Computed values

Calculations on Ge3AsP2 [C2/m] (temperature: 300) with HSE06+D3 yield a κL,c (300 K, BTE, HSE06) of 11.45 W m-1 K-1.
With hybrid DFT (HSE06), we obtain for Cu2SiTe2S [Cmc2_1] (temperature: 300) a κL,c (300 K, BTE, HSE06) of 4.26 W m-1 K-1.
With hybrid DFT (HSE06), we obtain for ZnSeO3 [Pnma] (temperature: 300) a κL,c (300 K, BTE, HSE06) of 1.19 W m-1 K-1.
Calculations on orthorhombic CaSnO3 (temperature: 300) with hybrid DFT (HSE06) yield a κL,c (300 K, BTE, HSE06) of 6.80 W m-1 K-1. Experiment gives it a thermal conductivity of 0.0302 W/(cm K), or 3.02 W/(m K) (317.9 K, specimen density 5.08 g/cm3, 0.57% water absorption, second run).
With hybrid DFT (HSE06), we obtain for MgHfO3 [R-3] (temperature: 300) a κL,c (300 K, BTE, HSE06) of 8.77 W m-1 K-1.
Calculations on Cs2SnTe5 [I4/mcm] (temperature: 300) with hybrid DFT (HSE06) yield a κL,c (300 K, BTE, HSE06) of 0.61 W m-1 K-1.
With hybrid DFT (HSE06), we obtain for Lu2Si2O7 [C2/m] (temperature: 300) a κL,c (300 K, BTE, HSE06) of 10.41 W m-1 K-1. In experiments on Lu2Si2O7 (C2/m), the thermal conductivity is 4.4 W/(m K) (295 K).
Calculations on Hg2Ge2AsP3 [C2] (temperature: 300) with hybrid DFT (HSE06) yield a κL,c (300 K, BTE, HSE06) of 2.64 W m-1 K-1.
With hybrid DFT (HSE06), we obtain for BaCu2SnSe4 [Ama2] (temperature: 300) a κL,c (300 K, BTE, HSE06) of 1.30 W m-1 K-1.
With HSE06+D3, we obtain for Sc2GeTe4 [R-3m] (temperature: 300) a κL,c (300 K, BTE, HSE06) of 1.69 W m-1 K-1.
With HSE06+D3, we obtain for YBiSe3 [R3m] (temperature: 300) a κL,c (300 K, BTE, HSE06) of 1.68 W m-1 K-1.